[r2SCAN shifted to the HSE06 gap] β-Ge₃N₄ (space group P6₃/m): ordinary refractive index at 589 nm = 2.12, index of refraction for c-polarized light (589 nm) = 2.15; vs observed: Ge3N4 (Fd-3m): refractive index = 2.4 (Brillouin scattering combined with laser ultrasonics)
[r2SCAN+rVV10] monoclinic Cd₂ZnCl₆ (space group C2/c): Cd 4d orbital occupancy per atom = 10, centre of gravity of the occupied Cd 4d states with respect to the top of the valence band = -6.53 eV, Zn 3d orbital occupancy per atom = 10, centre of gravity of the occupied Zn 3d states with respect to the top of the valence band = -5.19 eV, Cl 3p orbital occupancy per atom = 5.7, centre of gravity of the occupied Cl 3p states with respect to the top of the valence band = -1.46 eV
[r2SCAN+rVV10] triclinic LiHg₂Br₅ (space group P1): average net Bader charge per Li atom = 0.91 e, average net Bader charge per Hg atom = 0.70 e, average net Bader charge per Br atom = -0.46 e
[HSE06] C18H26N4NiO4 (space group P-1): calculated bandgap = 4.47 eV
[r2SCAN+U+rVV10] monoclinic CsMoBr₆ (space group C2/c): site-resolved magnetic moment (Mo) = 1.10 Bohr magnetons
[r2SCAN+rVV10] FrGdSe2 (space group R-3m): Gd 5d orbital occupancy per atom = 1.8, Gd 4f orbital occupancy per atom = 7.1, centre of gravity of the occupied Gd 4f states with respect to the top of the valence band = -4.28 eV, Se 4p orbital occupancy per atom = 4.9, centre of gravity of the occupied Se 4p states with respect to the top of the valence band = -1.36 eV
[r2SCAN + spin-orbit coupling] rock-salt MgO: Δ_SO = 0.037 eV, SOC-induced valence-band spin splitting = 0.00 meV, linear spin-splitting coefficient for holes = 0.00 eV Å, conduction-band spin splitting Δ_c = 0.00 meV, spin-splitting coefficient α_CB = 0.00 eV Å
[r2SCAN] SmPd2Ga (space group Pnma): magnitude of e²qQ/h at the Ga site = 22.0 MHz, highest nuclear quadrupole resonance frequency of gallium = 11.0 MHz
[r2SCAN] tetragonal NiPd₃Se₄ (space group P4₂/m): imaginary dielectric function ε_2 (interband only) at 3 eV = 12, imaginary dielectric function ε_2 (interband only) at 5 eV = 7.2
[r2SCAN] tetragonal NbVSi₂As₂ (space group P4mm): C11 = 308 GPa, C12 = 87.4 GPa, C13 = 76.2 GPa, C33 = 326 GPa, C44 = 91.9 GPa, C66 = 149 GPa
[HSE06] rhombohedral NaBa₃IrO₆ (space group R3̄c): magnitude of the largest Ir magnetic moment within atomic spheres = 0.90 Bohr magnetons, magnitude of the largest O magnetic moment within atomic spheres = 0.18 Bohr magnetons
[r2SCAN] rhombohedral Ni₃MnSe₆ (space group R3): largest sphere-integrated spin magnetisation = 3.47 Bohr magnetons
[r2SCAN+rVV10] monoclinic ordered Cs₀.₅K₀.₅TlBr₂ (space group P2/m): hole mass 15° off the bc-plane normal = 1.5 mₑ, m_h* along b = 1.8 mₑ, hole effective mass m_h* at 15° from [001] = 1.9 mₑ
[r2SCAN] Ru4IrGa5 (space group P4/mmm): absorption cross section per particle volume (C_abs/V) for a small sphere immersed in water, 400 to 700 nm = 18 μm²/μm³, absorption cross section per particle volume (C_abs/V) for a small sphere immersed in water, 700 to 1350 nm = 10 μm²/μm³
[r2SCAN] tetragonal Ti₂IrPd (space group P4/mmm): density of states at the Fermi level = 0.70 per eV per atom
[r2SCAN+rVV10] rhombohedral BaSrPdAl (space group R3m): Ba 5p orbital occupancy per atom = 6.0, barium 5p band centre (filled states only, Fermi level at zero) = -14.24 eV, Pd 4d orbital occupancy per atom = 9.5, palladium 4d band centre (filled states only, Fermi level at zero) = -3.31 eV, Al 3p orbital occupancy per atom = 2.5, aluminum 3p band centre (filled states only, Fermi level at zero) = -1.97 eV